Cu₂CdSiSeS₃ in #1 by GGA-PBEsol -> enthalpy of formation -0.5 eV atom⁻¹
In₂Al₅P₃As₄ in #160, at 4 GPa by r²SCAN -> unit-cell parameter a 3.970 Å, c 68.33 Å, ρ_calc 4.044 g/cc, average nearest-neighbor distance 2.408 Å, shortest Al nearest-neighbour distance 2.322 Å, longest Al–X distance (X = first-shell neighbor) 2.428 Å
VNi₂Se₆ in #12 by HSE (remark: doubtful: it includes the strain energy of another functional's geometry) -> enthalpy of formation -0.5 eV atom⁻¹
TaMoFe₄ in #164 by r²SCAN -> atomic volume 13 Å3/atom
In₅SnSb₂AsTe in #1 by BEEF-vdW -> atomic volume 37 Å3/atom
Sr₂RhNiSi₂ in #115 by HSE -> calculated Eg 0.0 eV
CdHg₃ZnTe₅ in #160 by vdW-DF2 -> calculated Eg 0.0 eV
Ga₂AlP₃ in #8, at 1 GPa by r²SCAN -> unit-cell parameter a 14.27 Å, lattice parameter b 3.835 Å, c 9.167 Å, ρ_calc 3.570 g/cc, average nearest-neighbor distance 2.351 Å, shortest P nearest-neighbour distance 2.349 Å
Lu5BiTe4 in Immm by GGA-PBEsol -> enthalpy of formation -1.0 eV atom⁻¹
Mg₂ZnCdO₄ in #1, P1 configuration by r²SCAN -> median optical excitation energy 9.337 eV, total-energy difference E − E(ordered C2/m) 1.962 meV atom⁻¹
CoAu4Ni2Cu in P4mm by r²SCAN (remark: doubtful) -> lowest optical-branch frequency at the BZ center (negative for an imaginary mode) 45.16 cm^-1
corundum-type divanadium trioxide, [112̄0] axis strained uniaxially by +3% by r²SCAN -> calculated Eg 0.0 eV; vs experimental value: unstrained V2O3 (monoclinic, antiferromagnetic insulator, C2/c): band gap = 0.75 eV (single crystal, optical conductivity)
La₂GeCl₂ in #166 by vdW-DF3-opt2 -> atomic volume 30 Å3/atom
Co3Cu3Al2 in Amm2 by GGA-PBEsol -> magnetization M 0.3 μB per atom
SrSiF₆ (strontium silicofluoride) in #148 by r²SCAN (remark: doubtful) -> hole effective mass (harmonic mean over directions) 8.270 m0
Rb₂K₂ZnP₂ in #166, +3.6% uniaxial deformation along [11̄00], cell otherwise fixed by RS-DDH -> calculated Eg (direct) 1.946 eV
Fe₇Co₂Al₃ in #8 by PET-OMat-S (machine-learned potential) (remark: without LO-TO splitting) -> highest Γ-point phonon frequency 365 cm^-1
V₂Mn₃Co in #166 by SevenNet-0 (machine-learned potential) -> enthalpy of formation -0.1 eV atom⁻¹
InAlB2N4 in I-42m by LDA -> atomic volume 9 Å3/atom
WCo₃Si₅ in #119, under biaxial strain of +1.6% in the (001) plane by HSE -> calculated Eg 0.0 eV
W₃MoO₁₂ in #107 by PET-OMAD-S (machine-learned potential) -> atomic volume 14 Å3/atom
Zr₄N₂O₅ in #108, +2% (110) biaxial strain, out-of-plane dimension fixed by r²SCAN -> static dielectric constant ε0 34
Co₃PdNi₄ in #25 by optPBE-vdW -> magnetization M 1.0 μB per atom
Co₂O in #58, at the lattice parameters of Co₂N by AM05 -> magnetization M 1.3 μB per atom
C₄H₁₀Se in #4, at 2 GPa by HSE06+D3(BJ) (remark: doubtful: the cell isn't fully relaxed) -> calculated Eg 4.5 eV
HfFeNiSi₂ in #66 by r²SCAN -> density of states N(E) averaged over approximately EF ± 0.2 eV 0.467 states/eV per atom
Rb₃RhH₆ in #225, at 3 GPa by r²SCAN -> calculated Eg 3.7 eV
C₁₆H₁₄IN₃Se₂ in #1 by r2SCAN+rVV10 -> enthalpy of formation 0.0 eV atom⁻¹
NdScAs in #139 by r²SCAN (remark: doubtful: the cell isn't fully relaxed) -> density of states N(E) averaged over approximately EF ± 0.2 eV 1.049 states/eV per atom, spin polarisation of the electronic states near the Fermi level 74.57 %, largest local magnetic moment (spin contribution) 3.232 Bohr magnetons
MgGeZnSe₃ in #156, at 0.5 GPa by HSE -> unit-cell parameter a 3.874 Å, c 9.444 Å, ρ_calc 5.401 g/cc, average nearest-neighbor distance 2.715 Å, shortest Mg nearest-neighbour distance 2.731 Å, longest Mg–X distance (X = first-shell neighbor) 2.734 Å
MnCuZn6 in P4/mmm, +3% biaxial strain in the (001) plane, other dimensions held by GGA-PBEsol -> average nearest-neighbor distance 2.649 Å, shortest Zn nearest-neighbour distance 2.641 Å, longest Zn–X distance (X = first-shell neighbor) 2.826 Å
Ba₄TiSn₂RuO₁₂ in #166 by GGA-PBEsol -> magnetization M 0.1 μB per atom